Simulation summary

We ran HSE on ScAl2BN4 (No. 6) and found that its calculated band gap is 4.4 eV.

When Hg4SeTe3 (P-4m2) is calculated with GGA-PBEsol, the volume is 33 Å³ per atom.

When wurtzite gallium(III) phosphide (No. 186) (+2.4% strain applied along the [11-20] axis) is calculated with GW (G₀W₀@PBEsol), the calculated band gap is 1.7 eV. Experiment gives GaP (P63mc) a band gap of 2.19 eV (nanostructure, film, 10 K, photoluminescence excitation).

We ran GGA-PBE on hcp iron (remark: doubtful; without LO-TO splitting) and found that its top optical phonon is 323 cm⁻¹.

We ran GGA-PBE on NaCl-type lithium iodide and found that its mean electronic relative permittivity is 4.128, its long-wavelength refractive index (mean over directions) is 2.032 and its birefringence (extraordinary less ordinary index) is 0.000. Measurements on LiI (Fm-3m) find an electronic permittivity of 3.8 and a refractive index of 1.96 (NaCl type, single crystal, at 470 nm).

We ran MACE-MPA-0 (machine-learned potential) on ScN (scandium mononitride) (No. 194) (relaxed from P-3m1) and found that its elastic Debye temperature is 658.0 K. In experiments on ScN (Fm-3m), the Debye temperature is 721 K.

We ran GGA-PBE on Fe2PtPd (No. 47) and found that its volume is 14 Å³ per atom.

We ran PET-MAD-S 1.6 (machine-learned potential) on HfZrGe2O8 (I-4) (+1% uniaxial strain along [110]) and found that its energy relative to the unstrained cell is 0.978 meV/atom and its uniaxial stress, positive in tension is 2.949 GPa.

When Sr2NbZrO6 (No. 123) (at p = 12 GPa) is calculated with PET-OMat-S (machine-learned potential), the volume is 13 Å³ per atom.

When ZrNbN2 (No. 123) is calculated with PET-MAD-S 1.6 (machine-learned potential), the shear modulus (Hill average) is 93.65 GPa, the Young's modulus (Hill average) is 247.2 GPa, the elastic constant C11 is 365.3 GPa, the elastic constant C12 is 232.9 GPa, the elastic constant C13 is 91.87 GPa and the elastic constant C33 is 496.4 GPa.

We ran GGA-PBE on FeNiB2 (Pmn21) (-1.2% biaxial strain in the (001) plane) (remark: doubtful) and found that its density of states within about 0.2 eV of the Fermi level is 0.371 states/eV per atom.

When ordered Ge0.25Si0.75 (No. 12) is calculated with r²SCAN, the shortest distance from Ge to its first shell of neighbours is 2.386 Å and the longest distance from Ge to its first shell of neighbours is 2.440 Å.

When MnCoAs (No. 25) is calculated with GGA-PBE, the density of states within about 0.2 eV of the Fermi level is 0.623 states/eV per atom, the spin polarisation near the Fermi level is -47.93 % and the largest spin moment on one atom is 2.635 μB.

When ordered W0.5Mo0.5N (No. 25) is calculated with GGA-PBE, the longest distance from N to its first shell of neighbours is 2.237 Å.

We ran MACE-MPA-0 (machine-learned potential) on Ti3PtSi4 (No. 6) (remark: without LO-TO splitting) and found that its top optical phonon is 357 cm⁻¹.

We ran PET-OMat-S (machine-learned potential) on LaBi2ScO6 (No. 146) and found that its volume is 16 Å³ per atom.